| compound | symmetry | case | experimental value | theory | remark | result |
|---|---|---|---|---|---|---|
| BeCd4SSe4 | Imm2 | - | - | r2SCAN | doubtful | static dielectric constant 11.0 |
| ordered W0.75Mo0.25C | No. 38 | - | - | HSE06 | - | volume 10.2 Å³ per atom |
| AlRbBr3Cl3 | No. 1 | - | - | DD-r2SCANH | - | theoretical band gap 5.14 eV |
| ZnRhIrSi | No. 216 | - | - | AM05 | - | volume 12.8 Å³ per atom |
| AlZnAgSc | No. 216 | +2% biaxial strain in the (001) plane | - | r2SCAN | without LO-TO splitting | highest zone-center phonon 253 cm⁻¹ |
| ordered Sn0.5Ge0.5 | No. 12 | - | - | r2SCAN | - | mean distance from the Sn site to its 4 nearest neighbours 2.722 Å |
| OsNaCsO4 | No. 82 | -1.5% biaxial strain in the (100) plane, other dimensions held | - | PBEsol | without LO-TO splitting | highest zone-center phonon 889 cm⁻¹ |
| ordered Ge0.5Si0.5O2 | No. 65 | - | - | HSE06+BSE | - | refractive index at 589 nm with excitons 1.932 |
| GaAl2As2P | Cm | - | - | rev-vdW-DF2 | doubtful | electron effective mass 0.34 electron masses |
| TaW5 | Cmmm | - | - | r2SCAN | - | volume 16.2 Å³ per atom |
| Na3Fr2Br5 | No. 12 | - | - | r2SCAN+D3(BJ)-ATM | - | mean electronic relative permittivity 2.652; long-wavelength refractive index (mean over directions) 1.628 |
| TaNb4Mo | Cmmm | +1% uniaxial strain along [100] | - | PET-OMAD-S (machine-learned potential) | - | energy relative to the unstrained cell 0.708 meV/atom; uniaxial stress, positive in tension 1.326 GPa |
| MoRu | Pm-3m | - | - | PBEsol | doubtful | magnetic moment 0.31 μB per atom |
| Mg2C3 | No. 12 | +3.6% uniaxial strain along [001], other dimensions held | - | r2SCAN+D4 | - | energy relative to the unstrained cell 7.371 meV/atom; uniaxial stress, positive in tension 5.964 GPa |
| VFe3 | Pm-3m | +0.5% uniaxial strain along [111] | - | r2SCAN+SOC | doubtful | density of states within about 0.2 eV of the Fermi level 0.863 states/eV per atom; largest spin moment on one atom 2.361 μB; largest orbital moment on one atom, in size 0.065 μB |
| Co3TiB | No. 221 | on the lattice of ZrCo3B | - | MACE-MPA-0 (machine-learned potential) | - | lowest optical phonon at the zone centre (negative if imaginary) 124.7 cm⁻¹ |
| Zr2HfC3 | No. 156 | +0.8% biaxial strain in the (0001) plane | - | AM05 | - | theoretical band gap 0.38 eV |
| Pd2Te | No. 194 | - | - | r2SCAN | - | volume 19.5 Å³ per atom |
| NiPtIrTi | No. 47 | - | - | r2SCAN | - | lattice constant a 3.657 Å; lattice constant b 3.812 Å; density 15.05 g/cm³; mean distance to the nearest neighbour 2.641 Å |
| WHf2C3 | No. 164 | - | - | LAK | - | density of states within about 0.2 eV of the Fermi level 0.203 states/eV per atom |
| Al2PSb | R3m | +1.2% biaxial strain in the (0001) plane | - | LDA | - | theoretical band gap 0.42 eV |
| MgCaSe2 | No. 160 | - | - | PET-MAD-S 1.6 (machine-learned potential) | - | formation energy -1.81 eV per atom |
| palmierite-type V2Sr3O8 | - | -1.2% biaxial strain in the (0001) plane | unstrained V2Sr3O8 (R-3m): volume 14.10 Å³/atom (diffraction) | PBEsol | - | volume 13.6 Å³ per atom |
| CaY2Au3 | P4/mmm | - | - | WC | - | formation energy -0.86 eV per atom |